DFT results

When ordered Mg₀.₂₅Hg₀.₇₅S (space group R3m, No. 160) ((0001) plane strained biaxially by +2.4%, remaining dimensions unchanged) is calculated with HSE06, the theoretical band gap is 0.85 eV.
We ran r2SCAN+rVV10 on ordered Mo₀.₇₅W₀.₂₅Te₂ (space group Imm2, No. 44) ([100] axis strained uniaxially by -2.4%) and found that its lattice constant a is 3.461 Å, its lattice constant b is 28.55 Å, its lattice constant c is 6.174 Å, its density is 8.124 g/cm³, its mean distance to the nearest neighbour is 2.712 Å and its shortest distance from W to its first shell of neighbours is 2.715 Å.
We ran SevenNet-l3i5 (machine-learned potential) on Au₂In (space group P6₃/mmc, No. 194) and found that its energy of formation is -0.13 eV/atom.
We ran LDA+SOC on GaP₂Zr₆ (space group P6̄2m, No. 189) (ε_biax = -1.5% in the (0001) plane) and found that its volume is 18.0 Å³/atom.
When unstrained CdGeP2 (I-42d) is measured, the band gap is 1.72 eV. We ran BLYP on cadmium germanium phosphide (space group P4̄m2, No. 115) (lattice fixed to that of CdSnP₂) and found that its theoretical band gap is 0.00 eV.
Experimentally, CCl3F3Si (C2/m) has a = 11.644, b = 9.383, c = 6.227 Å (single crystal, single-crystal X-ray diffraction, on the paper's own axes). When CCl₃F₃Si (space group C2/m, No. 12) ([100] axis strained uniaxially by +2.4%) is calculated with HSE06+D3, the lattice constant a is 12.15 Å, the lattice constant b is 9.319 Å, the lattice constant c is 6.317 Å, the density is 1.893 g/cm³, the mean distance to the nearest neighbour is 1.669 Å and the shortest distance from Cl to its first shell of neighbours is 2.008 Å.
When Al₄Co₅NiTi₂ (space group I4/mmm, No. 139) is calculated with PBEsol, the density of states within about 0.4 eV of the Fermi level is 0.682 states/eV per atom, the shear modulus (Hill average) is 75.27 GPa, the Young's modulus (Hill average) is 199.5 GPa, the elastic constant C11 is 332.8 GPa, the elastic constant C12 is 81.89 GPa and the elastic constant C13 is 153.4 GPa.
We ran PBEsol on Al₄Co₃Ir (space group P4/mmm, No. 123) and found that its volume is 11.8 Å³/atom.
We ran PBEsol+DMFT on Co₃Mn₃Ni (space group I4mm, No. 107) (remark: not the ground state) and found that its largest lasting moment of a d shell in the paramagnet is 0.979 μB, its largest instantaneous moment of a d shell is 2.262 μB and its mass enhancement of the quasiparticles is 1.819.
As measured, NbO2 (I41/a) has a band gap of 0.88 eV. When α-niobium dioxide (space group I4₁/a, No. 88) is calculated with HSE06, the theoretical band gap is 1.47 eV.
When Al₃NiPt₂ (space group P4̄m2, No. 115) (at a pressure of 4 GPa) is calculated with HSE06, the theoretical band gap is 0.00 eV.
We ran HSE06 on Mg₃SnY₄ (space group R3̄m, No. 166) ([112̄0] axis strained uniaxially by -2.4%) and found that its density of states within about 0.2 eV of the Fermi level is 0.527 states/eV per atom.